DFT results

| formula | symmetry | system | expt. | theory | volume [Å³ per atom] |
|---|---|---|---|---|---|
| TiPtS4 | P2/m | pressurized to 1.5 GPa | - | PBE+D3(BJ) | 17.6 |
| CdSnO3 | Cm | - | - | r²SCAN | 12.6 |
| AgNO3 | R3m | - | AgNO3 (Pbca): volume = 12.97 Å³/atom (diffraction) | LAK | 12.4 |
| La3Ni2B2N3 | I4/mmm | -1.2% biaxial strain in the (001) plane | unstrained La3Ni2B2N3 (I4/mmm): volume = 14.30 Å³/atom (diffraction) | r²SCAN | 13.9 |
| VFe2Be | Fm-3m | - | - | SevenNet-0 (machine-learned potential) | 10.4 |
| ZrIr4Zn | F-43m | - | - | MACE-MPA-0 (machine-learned potential) | 16.4 |
| LiLaV2O7 | I-4m2 | +1% uniaxial strain along [110] | - | r²SCAN | 11.7 |
| Pd5AuSn2 | Amm2 | at 12 GPa | - | SevenNet-0 (machine-learned potential) | 15.8 |
| rock-salt tin(II) sulfide | - | - | volume = 24.39 Å³/atom (diffraction) | optB88-vdW | 25.7 |
| cubic perovskite cesium calcium fluoride | Pm-3m | (001)-plane biaxial strain: -1% | - | LDA | 17.1 |
| Nb2Se5 | P2/m | - | - | GGA-PBEsol | 27.4 |
| Ta3CN2 | Amm2 | - | - | GGA-PBE | 11.6 |